DFT results

## GeBi2Te4 [R-3m]
r²SCAN+rVV10 results
cell volume per atom: 33 Å^3/atom
measured: volume = 29.61 Å³/atom (diffraction)

## TiNi4 [R-3m]
PET-OMat-S (machine-learned potential) results
remark: without LO-TO splitting
highest-frequency Γ mode without LO–TO splitting: 287 cm⁻¹

## RhAu5 [C2/m]
PET-OMat-S (machine-learned potential) results
formation energy per atom: 0.1 eV atom⁻¹

## CoMn [P3m1], (10-10)-plane biaxial strain: +2.4%, cell clamped out of plane
DFT-PBEsol results
average nearest-neighbor distance: 2.434 Å
min. Mn–1NN distance: 2.409 Å
d_max from Mn to its first coordination shell: 2.517 Å

## Co2ScO6 [P-31m]
optB86b-vdW+SOC results
magnetic moment: 0.3 μB per atom

## Cr2Se3 [P-31c]
PET-OMat-S (machine-learned potential) results
cell volume per atom: 21 Å^3/atom
measured: Cr2Se3 (R-3): volume = 19.49 Å³/atom (diffraction)

## 1T-TiTe2 [P-3m1], -1% [11-20] uniaxial strain
rVV10 results
calculated band gap E_g: 0.0 eV
measured: unstrained TiTe2 (P-3m1): band gap = 0 eV (metallic, no gap)

## tetragonal zircon BiVO4 [I4_1/amd]
DFT (LDA) results
average electron effective mass: 1.15 m_0

## SnS2O8 [C2/m], at 3 GPa
rMGGAC results
remark: doubtful: the run may have ended in a false, metastable or unconverged electronic or spin state
calculated minimum direct energy gap: 4.219 eV

## YAB (YAl3B4O12) [R32], under an applied pressure of 16 GPa
HLE17 results
remark: doubtful
m_h* (harmonic average over directions): 9.077 m_0

## Ba4Al6O12Te [I-43m]
DFT-HSE06 results
volumetric mass density: 3.873 g/cm³
average nearest-neighbor distance: 1.997 Å
length of lattice vector a: 9.597 Å
mean distance between the barium site and the 3 closest atoms: 2.729 Å

## FeCo3Si2 [C2/m], under an applied pressure of 2.5 GPa
HSE12s results
magnetic moment: 1.2 μB per atom

## ordered Ga0.375Al0.625As0.375Sb0.625 [R3m]
DFT-PBEsol results
formation energy per atom: -0.2 eV atom⁻¹

## Bi3SbS2Te4 [R3m], biaxial ε_∥ = -3.6%, (0001) plane
rev-vdW-DF2 results
cell volume per atom: 30 Å^3/atom

## Fe2CoGe [F-43m], biaxial ε_∥ = +1%, (110) plane
WC results
calculated band gap E_g: 0.0 eV

## MgIr2Sn2 [P4/nmm]
OFR2 results
cell volume per atom: 20 Å^3/atom